Calculated properties

rhombohedral intermetallic RhCo in No. 166 was studied in PET-OMat-S (machine-learned potential), where its formation enthalpy equals 0.1 eV/atom. hexagonal vanadium manganese aluminum carbide (VMnAlC) in No. 187 was studied in rSCAN (remark: doubtful: it includes the strain energy of another functional's geometry), where its formation enthalpy equals -0.4 eV/atom. Within PET-OMAD-S (machine-learned potential), rhombohedral PbSnSTe in No. 160 is found to have a formation enthalpy of -0.4 eV/atom. A sheet of GeSb2S2Te2 in R3m (1 layer) was studied in LDA (remark: doubtful: it includes the strain energy of another functional's geometry), where its formation enthalpy equals -0.1 eV/atom. Within PBEsol, ilmenite-type ZnTiO3 in R-3 is found to have a formation enthalpy of -2.4 eV/atom. Measurements on ZnTiO3 (R-3) find a formation enthalpy of -309.1 kcal/mol, or -2.681 eV/atom (298 K). Within LDA, orthorhombic Nb2Si3C5 in No. 44 (remark: doubtful: it includes the strain energy of another functional's geometry) is found to have a formation enthalpy of 0.2 eV/atom. defect chalcopyrite cadmium thioaluminate was studied in LAK (remark: doubtful: it includes the strain energy of another functional's geometry), where its formation enthalpy equals -1.2 eV/atom. Within PBEsol, tetragonal Th4O4SeS3 in No. 107 is found to have a formation enthalpy of -3.1 eV/atom. orthorhombic Co4HfZrSi3Ge in No. 38 was studied in MACE-MPA-0 (machine-learned potential), where its formation enthalpy equals -0.7 eV/atom. monoclinic Hf3Se5Te in No. 8 was studied in PBEsol (remark: doubtful: it includes the strain energy of another functional's geometry), where its formation enthalpy equals -1.3 eV/atom. monoclinic Ga2Al2Sb3As in No. 8 was studied in PBE, where its formation enthalpy equals -0.2 eV/atom. C54 titanium disilicide in No. 70 was studied in LDA (remark: doubtful: it includes the strain energy of another functional's geometry), where its formation enthalpy equals -0.6 eV/atom. Experimentally, it has a formation enthalpy of -0.5904 eV/atom (powder, high-temperature calorimetry). Within PBE, PdNi3Si4 in Pm (remark: doubtful: it includes the strain energy of another functional's geometry) is found to have a formation enthalpy of -0.5 eV/atom. CaF2-type cobalt disilicide was studied in AM05 (remark: doubtful: it includes the strain energy of another functional's geometry), where its formation enthalpy equals -0.6 eV/atom. When it is measured, the formation enthalpy is -0.356 eV/atom (298 K). Within PET-MAD-S 1.6 (machine-learned potential), a freestanding sheet of rhombohedral antimony selenide (1 layer) (remark: doubtful: it includes the strain energy of another functional's geometry) is found to have a formation enthalpy of -0.2 eV/atom. Within LDA, HfNbS4 in P2/m (remark: doubtful: it includes the strain energy of another functional's geometry) is found to have a formation enthalpy of -1.4 eV/atom.